Calculated properties

Measurements on HoMn6Ge6 (P6/mmm) find a = 5.23, c = 8.155 Å. At the PBE level, hexagonal HoMn6Ge6 (space group P6/mmm, hexagonal) shows a unit-cell parameter a of 5.182 angstrom and a unit cell dimension c of 8.121 angstrom.